We ran RPBE on CuPt-ordered Ga2PAs (remark: without LO-TO splitting) and found that its maximum zone-center phonon frequency (no LO-TO splitting) is 336 cm^-1.

When zinc-blende ZnS (-2% uniaxial strain along [111]) is calculated with Stillinger-Weber (force field) (remark: without LO-TO splitting), the maximum zone-center phonon frequency (no LO-TO splitting) is 476 cm^-1. Measurements on unstrained ZnS (F-43m) find a highest zone-centre phonon of 276.9 cm⁻¹ (inelastic neutron scattering at room temperature).

When WC-type VN (space group P-6m2) is calculated with PET-OMAD-S (machine-learned potential) (remark: without LO-TO splitting), the maximum zone-center phonon frequency (no LO-TO splitting) is 603 cm^-1.

We ran PBE+D3(BJ) on β-GaS (space group P6_3/mmc) (-0.75% biaxial strain in the (0001) plane) (remark: without LO-TO splitting) and found that its maximum zone-center phonon frequency (no LO-TO splitting) is 364 cm^-1. Measurements on unstrained GaS (β, P63/mmc) find a highest zone-centre phonon of 359.9 cm⁻¹ (298 K, A1g mode, Raman).